| Crystal | Symmetry | Functional | Remark | Result | observed |
|---|---|---|---|---|---|
| CsTe2Ti | C2/c | r2SCAN | - | atomic volume 42.8 Å^3/atom | - |
| N2Na2Ti | P4_2/mcm | HSE06 | - | theoretical E_g^dir 3.24 eV; ρ_calc 2.19 g/cm^3 | - |
| LaSb2 | Cmce | r2SCAN+rVV10 | - | ρ_calc 6.90 g/cm^3; formation energy ΔE_cp relative to the most competing phases -10 meV atom⁻¹; E_coh 4.32 eV per atom; density of states at the Fermi energy 0.27 per eV per atom | - |
| lithium bisulfide | C2 | HSE06 | - | theoretical E_g^dir 4.94 eV | - |
| HeO2Si | R32 | PBE0 | - | theoretical energy band gap 9.57 eV | - |
| Cl14Co3Tl8 | C2/m | r2SCAN+U+rVV10 | - | formation energy -1.10 eV per atom | - |
| AgCu3Lu4O12 | Pm | PBEsol | - | ρ_calc 8.43 g/cm^3 | - |
| cubic perovskite caesium calcium chloride | - | an optimally tuned hybrid with spin-orbit coupling | - | theoretical energy band gap 8.97 eV | - |
| CuGeInS4 | I-4 | the RPA on formation and cohesion (on PBEsol's orbitals) | - | cohesive energy E_coh from ACFDT-RPA 3.39 eV per atom; compound formation energy from RPA total energies -0.53 eV per atom | - |
| CrCs2S2 | P-1 | r2SCAN | - | atomic volume 32.5 Å^3/atom | - |
| ThMn12-type Fe12Y | - | PBE | - | magnetic moment per atom 1.98 μB/atom | - |
| TiAl2 | I41/amd | r2SCAN | - | formation energy -0.47 eV per atom | - |
| Os2ThU | R-3m | PBE | - | ρ_calc 15.77 g/cm^3; formation energy ΔE_cp relative to the most competing phases 8 meV atom⁻¹; E_coh 7.53 eV per atom; density of states at the Fermi energy 0.66 per eV per atom | - |
| As2Ba2LiMg | Ibam | r2SCAN | - | magnetic moment per atom 0.14 μB/atom | - |
| tellurium | P-3m1 | r2SCAN+rVV10 | - | magnetic moment per atom 0.00 μB/atom | - |
| F4N2RaV | I-4m2 | r2SCAN+U | - | formation energy -2.56 eV per atom | - |
| AgCl4Co | P2/m | r2SCAN+U | - | magnetic moment per atom 0.00 μB/atom | - |
| ZnAuF5 | P-1 | r2SCAN | - | magnetic moment per atom 0.00 μB/atom | - |
| C4ReSc3 | Immm | r2SCAN | - | magnetic moment per atom 0.00 μB/atom | - |
| KHg4F5 | I4/mmm | r2SCAN | - | ρ_calc 8.50 g/cm^3; formation energy ΔE_cp relative to the most competing phases 126 meV atom⁻¹; E_coh 2.26 eV per atom | - |
| O7P2Re | Pnnm | r2SCAN | - | magnetic moment per atom 0.00 μB/atom | - |
| Fe4K2O7 | P-31m | r2SCAN+U | - | maximum local moment m_max 3.98 μB; magnetization 0.00 T; magnetic energy difference ΔE = E_other − E_FM (lowest-energy other order) -269 meV per magnetic atom | - |
| terbium disulfide | P2_1/c | r2SCAN | 4f levels left out | theoretical E_g^dir 1.42 eV | - |
| iron monosulfide | I-4m2 | r2SCAN+rVV10 | - | atomic volume 18.5 Å^3/atom | FeS (P-62c): volume = 15.11 Å³/atom (diffraction) |